Cs2InCrCl6 (Fm-3m) by r²SCAN (remark: not the ground state) -> cell volume per atom 30.3 A^3/atom
Cu4TiSiSe2Te4 (Cm) by MACE-MPA-0 (machine-learned potential) -> cell volume per atom 24.6 A^3/atom
CuZn3Ga (Cmcm) by r²SCAN -> cell volume per atom 14.3 A^3/atom
Ti2CAs (R-3m) by PET-OMAD-S (machine-learned potential) (remark: doubtful: it relaxed to a cell whose proportions differ from the given one's by over 8%) -> cell volume per atom 13.1 A^3/atom
V2MoMn (Pmma) by PBEsol -> cell volume per atom 12.8 A^3/atom
Nb2NiGe2 (C2/m) by r²SCAN -> cell volume per atom 15.1 A^3/atom
DyNiIn2 (Cmcm) by r²SCAN -> cell volume per atom 20.9 A^3/atom
Ta5WC6 (C2/m) by r²SCAN -> cell volume per atom 11.0 A^3/atom
Mg2ZrTiO6 (R3) by rigid-ion Morse (force field) -> cell volume per atom 11.0 A^3/atom
InGa2AlS6 (C2/c) by PBEsol -> cell volume per atom 20.1 A^3/atom
TiPtAu7 (Imm2) by HSE06 -> cell volume per atom 17.2 A^3/atom
Na3NbSe4 (I-43m) by PBEsol -> cell volume per atom 24.9 A^3/atom
InGa2BNP3 (P1) by r²SCAN -> cell volume per atom 16.6 A^3/atom
Sc3PdGaSn (I4/mmm) by r2SCAN+D3(BJ) -> cell volume per atom 19.5 A^3/atom
Li3Al2GaO6 (C2/m) by PBEsol -> cell volume per atom 8.3 A^3/atom
Ge2SnSi3C6 (P1) by PBEsol -> cell volume per atom 12.1 A^3/atom
CuZnP2O7 (C2/c) by HSE06 -> cell volume per atom 11.0 A^3/atom
ZnSbTe2Cl (C2/m) by r²SCAN -> cell volume per atom 29.1 A^3/atom
Pd6Ga6AlCd2 (R-3) by PBEsol -> cell volume per atom 16.8 A^3/atom
chalcopyrite CuBSe2 by r²SCAN -> cell volume per atom 16.9 A^3/atom
BaSrZn2O4 (Amm2) by HSE06 -> cell volume per atom 14.7 A^3/atom
Mn2FeIr (Fm-3m) by PBEsol -> cell volume per atom 12.1 A^3/atom
HfTi3Ni4Ga2Bi2 (C2) by PBEsol -> cell volume per atom 16.8 A^3/atom
Ba2As (I4/mmm) by PBEsol -> cell volume per atom 35.7 A^3/atom; vs expt.: volume 38.07 Å³/atom (diffraction)